Relaxed structures from a DFT study of GaAs (F-43m) with Hf on 6.25% of the Ga sites (1.4×10²¹ cm⁻³); periodic array of neutral dopants, at the undoped r2SCAN lattice

They can include metastable forms, forms that only their symmetry keeps from distorting, and reference structures, such as a clean host or a free molecule. Many lattices were held, and may come from another functional.

A doped cell (Ga15HfAs16, net moment 0.9 μB), relaxed in r2SCAN on the undoped crystal's lattice:
{"group": "I-43m", "cell": {"a": 11.336}, "sites": [["As", "8c", 0.1306, 0.1306, 0.1306], ["As", "24g", 0.1238, 0.1238, 0.6253], ["Ga", "6b", 0, 0, 0.5], ["Ga", "24g", 0.0001, 0.2526, 0.2526], ["Hf", "2a", 0, 0, 0]]}
